{"compound": "Tb(SeO3)Br", "space_group": "Pnma", "method": "DD-RSH-CAM", "remark": "4f levels left out", "theoretical band gap energy Eg from DD-RSH-CAM [eV]": 7.03}
{"compound": "MgAlON", "space_group": "Pca21", "system": "against: water", "method": "DD-RSH-CAM", "theoretical band gap energy Eg from DD-RSH-CAM [eV]": 5.64}
{"compound": "M-SbOF", "method": "DD-RSH-CAM", "theoretical band gap energy Eg from DD-RSH-CAM [eV]": 5.62}
{"compound": "BiTaO4", "space_group": "Pnna", "method": "DD-RSH-CAM", "theoretical band gap energy Eg from DD-RSH-CAM [eV]": 5.22, "lab value": "BiTaO4 (phase not stated): band gap 2.6 eV"}
{"compound": "palmierite-type Sr₃V₂O₈", "method": "DD-RSH-CAM", "theoretical band gap energy Eg from DD-RSH-CAM [eV]": 7.12, "lab value": "optical gap 3.85 eV (rhombohedral, fundamental absorption boundary, optical absorption)"}
{"compound": "KPO₃", "space_group": "Pnma", "method": "DD-RSH-CAM", "theoretical band gap energy Eg from DD-RSH-CAM [eV]": 10.11}
{"compound": "Ag3InGa2S6", "space_group": "I-4", "method": "DD-RSH-CAM", "theoretical band gap energy Eg from DD-RSH-CAM [eV]": 2.57}
{"compound": "Li₂ZnSnS₄", "space_group": "Pc", "method": "DD-RSH-CAM", "theoretical band gap energy Eg from DD-RSH-CAM [eV]": 4.23, "lab value": "band gap 2.87 eV (powder, diffuse reflectance)"}
{"compound": "cubic Mg₂Ge", "method": "DD-RSH-CAM", "theoretical band gap energy Eg from DD-RSH-CAM [eV]": 0.49, "lab value": "band gap 0.54 eV (antifluorite, 298 K)"}
{"compound": "LaSi₃N₅", "space_group": "P2₁2₁2₁", "method": "DD-RSH-CAM", "theoretical band gap energy Eg from DD-RSH-CAM [eV]": 5.40, "lab value": "optical gap 4.5 eV (as the onset of absorption, at an unstated temperature, by diffuse reflectance)"}
{"compound": "BaZn₂O₃", "space_group": "Immm", "method": "DD-RSH-CAM", "theoretical band gap energy Eg from DD-RSH-CAM [eV]": 4.41}
{"compound": "chalcopyrite CuGaS₂", "method": "DD-RSH-CAM", "theoretical band gap energy Eg from DD-RSH-CAM [eV]": 2.97, "lab value": "band gap 2.33 eV"}
{"compound": "rock-salt BaS", "space_group": "Fm-3m", "method": "DD-RSH-CAM", "theoretical band gap energy Eg from DD-RSH-CAM [eV]": 3.91, "lab value": "band gap 3.8 eV (rock salt, indirect)"}
{"compound": "ordered MgSe₀.₅S₀.₅", "space_group": "P-4m2", "method": "DD-RSH-CAM", "theoretical band gap energy Eg from DD-RSH-CAM [eV]": 4.78}
{"compound": "ZnSnF₄", "space_group": "C2", "method": "DD-RSH-CAM", "theoretical band gap energy Eg from DD-RSH-CAM [eV]": 6.05}
{"compound": "La₄Ti₃O₁₂", "space_group": "R-3", "method": "DD-RSH-CAM", "theoretical band gap energy Eg from DD-RSH-CAM [eV]": 5.48, "lab value": "band gap 3.9 eV (powder, diffuse reflectance)"}
{"compound": "ordered Cd₀.₂Zn₀.₈S", "space_group": "I-4", "method": "DD-RSH-CAM", "theoretical band gap energy Eg from DD-RSH-CAM [eV]": 3.75, "lab value": "Cd0.2Zn0.8S (alloy, F-43m): band gap 3.25 eV (film, 190 nm, optical absorption)"}
{"compound": "KSbO₂", "space_group": "C2/c", "method": "DD-RSH-CAM", "theoretical band gap energy Eg from DD-RSH-CAM [eV]": 3.93}
{"compound": "ZrSi2O6", "space_group": "C2/c", "method": "DD-RSH-CAM", "theoretical band gap energy Eg from DD-RSH-CAM [eV]": 9.18}
{"compound": "NaAlTe₂", "space_group": "I4/mcm", "method": "DD-RSH-CAM", "theoretical band gap energy Eg from DD-RSH-CAM [eV]": 2.39}
{"compound": "orthorhombic Sr2Ge", "space_group": "Pnma", "system": "atoms: as cut", "method": "DD-RSH-CAM", "theoretical band gap energy Eg from DD-RSH-CAM [eV]": 0.75}
{"compound": "Ba₂MoO₅", "space_group": "Pnma", "method": "DD-RSH-CAM", "theoretical band gap energy Eg from DD-RSH-CAM [eV]": 4.55}
{"compound": "orthorhombic MgSiN₂", "space_group": "Pna2₁", "system": "atoms: as cut", "method": "DD-RSH-CAM", "theoretical band gap energy Eg from DD-RSH-CAM [eV]": 6.49, "lab value": "band gap 5.6 eV (X-ray emission and absorption)"}
{"compound": "CaZn2As2", "space_group": "P-3m1", "method": "DD-RSH-CAM", "theoretical band gap energy Eg from DD-RSH-CAM [eV]": 1.32}